Within r2SCAN+rVV10, RuWN2 (space group No. 194) (treated as non-magnetic) is found to have a theoretical density of 13.06 g cm⁻³, a cohesive energy of 6.01 eV atom⁻¹ and a Fermi-level density of states of 1.033 per eV per atom.
PN2H (space group I212121) was studied in HSE06, where its calculated VBM–CBM gap equals 6.15 eV.
Within HSE06, GeSeS (space group No. 14) (carriers: holes) is found to have an in-plane averaged m_h* at the HSE06 level of 2.52 m_0.
Within r2SCAN, Ti3InC2 MAX phase is found to have a ΔH_f of -0.89 eV atom⁻¹.
Within r2SCAN, GaAlO3 (space group No. 33) is found to have a lowest principal piezoelectric d coefficient (E ∥ polar axis) of -1.2 pC/N, a maximum thickness-shear electromechanical coupling coefficient k² of 2.3 %, a largest transverse piezoelectric stress coefficient e31,f of a film clamped in plane of 0.45 C/m2 and a largest ratio of the squared effective piezoelectric coefficient e31,f to the absolute permittivity of 1.7 GPa.
LiSc2Zn4Al (space group No. 123) was studied in PBEsol, where its K_0 equals 78 GPa.
HfSi (space group No. 216) was studied in HSE06+D3, where its high-frequency dielectric constant equals 17.58, its minimum optical phonon frequency at q = 0 equals 318 cm-1 and its frequency of the highest optical mode at the Γ point (LO–TO splitting included) equals 370 cm-1.
Zn2BeTe3 (space group No. 36) was studied in an optimally tuned hybrid (PBE-based, with a spin-orbit correction), where its calculated lowest direct band gap minus fundamental band gap from the optimally tuned hybrid equals 0.00 eV.
Rb3Li4Mg4H5F10 (space group Amm2) was studied in r2SCAN+rVV10, where its theoretical density equals 3.22 g cm⁻³, its decomposition energy (negative if stable) equals 39 meV atom⁻¹ and its cohesive energy equals 3.85 eV atom⁻¹.
Ba2CaMg2As2F4 (space group No. 139) was studied in r2SCAN, where its theoretical density equals 4.34 g cm⁻³, its decomposition energy (negative if stable) equals 50 meV atom⁻¹ and its cohesive energy equals 4.51 eV atom⁻¹.
Li4In7AlGe4Sb4 (space group R3m) was studied in r2SCAN+rVV10, where its volume per atom equals 25.7 Å3/atom.
Within r2SCAN+U, CoMnO3 (space group R-3) is found to have a magnetization M of 0.00 μB per atom. As measured, it has a saturation moment per atom of 0.144 μB (ilmenite, extrapolated to 0 K and infinite field).
Within HSE06, Ti3SnO8 (space group No. 115) is found to have a calculated VBM–CBM gap of 3.71 eV.
Within r2SCAN, a LiBO2(001) slab (space group No. 57) is found to have a VBM depth below vacuum of 6.96 eV.
Within r2SCAN+rVV10, NaLi2In3Se3S3 (space group I212121) is found to have a theoretical density of 3.88 g cm⁻³, a decomposition energy (negative if stable) of 38 meV atom⁻¹ and a cohesive energy of 3.51 eV atom⁻¹.
Cu3Se2S2 (space group I213) was studied in r2SCAN, where its ΔH_f equals -0.03 eV atom⁻¹.
Within r2SCAN, a V6IrSi(211) slab (space group No. 115) is found to have a surface energy per unit area of 2.98 J/m^2.
Within r2SCAN, YCo2B2 (space group I4/mmm) is found to have an ω_max(Γ) without LO-TO splitting of 606 cm-1, a minimum optical vibrational frequency of 160 cm-1 and an rms vibrational wavenumber of 391 cm-1.
CdBi2 (space group No. 58) was studied in r2SCAN+rVV10, where its ΔH_f equals 0.08 eV atom⁻¹.
Cs4Mg3Hg3Te8 (space group No. 5) was studied in r2SCAN+rVV10, where its volume per atom equals 37.7 Å3/atom.
Within linear response in r2SCAN, YB (space group No. 63) (spin-orbit: if heavy) is found to have a λ_ep of 0.43.
Within r2SCAN, Er2O2S (space group P-3m1) is found to have a volume per atom of 15.8 Å3/atom.
Within HSE06, CrKr2F10 (space group No. 166) is found to have a calculated minimum direct band gap of 2.27 eV and a calculated band gap including spin-orbit coupling of 2.19 eV.
Within r2SCAN+U, LiCuO2 (space group No. 14) is found to have a modulus of elasticity in shear of 60 GPa and an elastic modulus of 147 GPa.
CaFe2O4-type CaGa2O4 was studied in PBE0, where its ΔH_f equals -2.30 eV atom⁻¹.
TaPt2 (space group No. 63) was studied in r2SCAN, where its volume per atom equals 16.1 Å3/atom. Experiment gives it a volume of 15.90 Å³/atom (diffraction).
Within r2SCAN+U, Hf3V4O16 (space group No. 115) (treated as non-magnetic) is found to have a modulus of elasticity in shear of 52.4 GPa and an elastic modulus of 142 GPa.
GaAl3O6 (space group No. 146) was studied in r2SCAN, where its ΔH_f equals -2.99 eV atom⁻¹.
Within r2SCAN, the (40-41) surface of Cr4C3N (space group P-6m2) (no spin) is found to have a surface energy per unit area of 3.51 J/m^2.
Ti4N3 (space group No. 221) was studied in r2SCAN, where its max. atomic moment equals 0.24 μ_B, its net magnetization equals 0.19 T, its spin polarization ratio at the Fermi energy (absolute value) equals 19 % and its energy advantage of parallel spin alignment over the best alternative arrangement equals 7 meV per magnetic atom.
Within G0W0 with spin-orbit coupling, AlGeO3 (space group No. 162) is found to have a calculated VBM–CBM gap of 6.24 eV.
Al2Ti2GeO9 (space group No. 167) was studied in r2SCAN, where its theoretical density equals 4.66 g cm⁻³ and its cohesive energy equals 6.17 eV atom⁻¹.